| Compound | Space group | Case | measured | Functional | Remark | Cell volume per atom [Å^3/atom] |
|---|---|---|---|---|---|---|
| MnIrCoSi | F-43m | at 12 GPa | - | HISS | - | 12 |
| Y2ZrP3 | I4/mmm | +0.5% biaxial strain in the (001) plane | - | N12 | - | 20 |
| HfMoN4Zr2 | P3m1, trigonal | - | - | PET-OMat-S (machine-learned potential) | - | 11 |
| CuInSe3Zr | P21/m, monoclinic | - | - | PET-OMat-S (machine-learned potential) | - | 25 |
| GaLaNY2 | P4/mmm, tetragonal | - | - | PET-MAD-S 1.6 (machine-learned potential) | - | 23 |
| GaInO8W2 | Imm2, orthorhombic | - | - | r2SCAN+rVV10 | - | 11 |
| AuNb3Ta | Cmmm, orthorhombic | - | - | r2SCAN | - | 18 |
| Co3Ag2Ru3 | P3m1 | - | - | r2SCAN | not the ground state | 14 |
| FeInIrZr | F-43m, cubic | - | - | PET-OMat-S (machine-learned potential) | - | 17 |
| CuHfRuSc | F-43m, cubic | - | - | AM05 | - | 16 |
| Sn3Pb5O12 | P1 | -0.5% biaxial strain in the (001) plane | - | r2SCAN | - | 15 |
| As2BrISr4 | R-3m, rhombohedral | - | - | r2SCAN | - | 35 |
| AlSnV6 | Amm2, orthorhombic | - | - | PET-OMat-S (machine-learned potential) | - | 15 |
| Ag2InTa | F-43m, cubic | - | - | PBEsol | - | 18 |
| ordered CdS0.75Se0.25 | I4/mmm, tetragonal | - | - | AM05 | - | 21 |
| BiCuSn | F-43m, cubic | at p = 3 GPa | - | HSE06 | - | 23 |
| Sb2Se5Sn | P1, triclinic | -2.4% (001) biaxial strain | - | SCAN+rVV10 | - | 32 |
| ZnNi2In | P4/mmm | - | - | PBEsol | - | 13 |
| Al2Ir6Zn3Zr | Immm, orthorhombic | - | - | PET-OMat-S (machine-learned potential) | - | 15 |
| PtSe2Te2Zr | P3m1, trigonal | -0.75% uniaxial strain parallel to [11-20] | - | r2SCAN+D3(BJ) | - | 26 |
| AsBaFe2P | I4mm, tetragonal | +1.5% uniaxial strain parallel to [100] | - | PET-OMat-S (machine-learned potential) | - | 19 |
| Al2As3Ga2Sb | Pmm2, orthorhombic | - | - | HSE06 | - | 24 |
| HfPtZn2 | F-43m | - | - | HSE06 | - | 16 |
| FeMn3Ni2 | P4/mmm, tetragonal | +1.5% (110) biaxial strain | - | PBEsol | - | 12 |
| ordered Si0.5Ge0.125Sn0.375 | P2, monoclinic | -1.2% uniaxial strain parallel to [001] | - | GFN1-xTB (tight binding) | - | 25 |
| Cs2Ge2S4SeTe | P1, triclinic | - | - | PBEsol | - | 33 |
| ordered Mg0.5Zn1.5Cu | Cmmm, orthorhombic | - | - | r2SCAN+SOC | - | 15 |
| GeNbTi | P4/nmm, tetragonal | - | - | PET-OMAD-S (machine-learned potential) | - | 16 |
| CdTe3Zn2 | Cc, monoclinic | - | - | SevenNet-l3i5+D3(BJ) (machine-learned potential) | - | 30 |
| α-tin monosulfide | Pnma, orthorhombic | - | volume = 24.31 Å³/atom (diffraction) | PBEsol | doubtful: it relaxed to a cell whose proportions differ from the given one's by over 8% | 23 |
| AsBaBrSr | R3m, rhombohedral | - | - | PBEsol | - | 34 |
| C4TaTi4V3 | R3m, rhombohedral | - | - | r2SCAN | - | 12 |